r²SCAN run on NaSrSb (Pnma) finished: formation enthalpy = -1.03 eV atom⁻¹
HSE run on PbAu2F8 (#82) finished: computed VBM–CBM gap = 3.96 eV
r²SCAN run on Sc4AgCd3 (P4/mmm) finished: ρ = 6.08 g cm⁻³, formation energy ΔE_cp relative to the most competing phases = 2 meV atom⁻¹, E_coh = 3.08 eV atom⁻¹, electronic DOS g(E_F) = 0.79 per eV per atom
r²SCAN run on K4ZnAs2 (#166) finished: ρ = 2.42 g cm⁻³, formation energy ΔE_cp relative to the most competing phases = -65 meV atom⁻¹, E_coh = 2.11 eV atom⁻¹
HSE run on Ca4Sb2Te (#227) finished: computed VBM–CBM gap = 1.69 eV
r²SCAN run on W6Fe7 (R-3m), (10-11) surface finished: E_surf = 3.15 J/m^2
HSEsol run on La17MnSn6O36 (#1) (remark: the magnetic order is undecided) finished: net magnetic moment μ = 0.07 Bohr magnetons per atom
r²SCAN run on perovskite SrGeO3 finished: ρ = 6.29 g cm⁻³, formation energy ΔE_cp relative to the most competing phases = 84 meV atom⁻¹, E_coh = 5.28 eV atom⁻¹; vs lab value: SrGeO3 (triclinic, P-1): density 4.47 g/cm³ (direct density measurement)
r2SCAN+U run on Mg2VO3 (Immm) finished: largest atom-resolved magnetic moment = 2.18 μB, J_s = 0.00 T, FM stabilisation energy against the most favourable competing order = -173 meV per magnetic atom
r2SCAN+rVV10 run on Bi8Se3(01-18) surface (#166) finished: E_surf = 0.51 J/m^2
r²SCAN run on Na5H7Se4O18 (P-1) finished: net magnetic moment μ = 0.00 Bohr magnetons per atom
r2SCAN+rVV10 run on alpha-BaZn2As2(201) surface (#62) finished: E_surf = 0.81 J/m^2
HSE run on CdAu2SiO4 (I-4) finished: computed minimum direct band gap = 1.18 eV, computed E_g^SOC = 0.47 eV, ρ = 9.10 g cm⁻³, formation energy ΔE_cp relative to the most competing phases = 411 meV atom⁻¹
r²SCAN run on Mo2Zn9Ga3(10-10) surface (#164) finished: E_surf = 1.38 J/m^2
r²SCAN run on Ba2MgF6 (#139) finished: formation enthalpy = -4.07 eV atom⁻¹
a hybrid's calculation of manganese's light (HSE06 ΔSCF on r2SCAN+U's structure, scaled to measurement) run on CaSbF5 (#9) finished: emission energy E_em of Mn²⁺ = 2.125 eV